How well do first-principles methods describe BaAl2Ge2 (Pnma)?

Volume. Calculations give 23.85 Å³/atom with r²SCAN+rVV10, 24.5 Å³/atom with DFT (PBE) and 24.11 Å³/atom with r2SCAN meta-GGA. Measurements give 23.98 Å³/atom (diffraction).